HfNBr (Pmmn): theory against experiment

Volume. Calculations give 21.96 Å³/atom with r²SCAN, 21 Å³/atom with r²SCAN+rVV10, 21.1 Å³/atom with optB88-vdW, 20.16 Å³/atom with HSE06+D3(BJ), 21.46 Å³/atom with rVV10, 20.01 Å³/atom with LDA, 22.66 Å³/atom with vdW-DF2, 20.88 Å³/atom with CHGNet 0.3.0+D3(BJ) (machine-learned potential), 23.36 Å³/atom with HSE, 24.25 Å³/atom with GGA-PBE, 20.92 Å³/atom with PET-OMat-S+D3(BJ) (machine-learned potential), 21.38 Å³/atom with r²SCAN+D4, 19.74 Å³/atom with PET-OMAD-S+D3(BJ) (machine-learned potential) and 21.14 Å³/atom with PET-MAD-S 1.6+D3(BJ) (machine-learned potential). In the lab it is 21.12 Å³/atom (diffraction).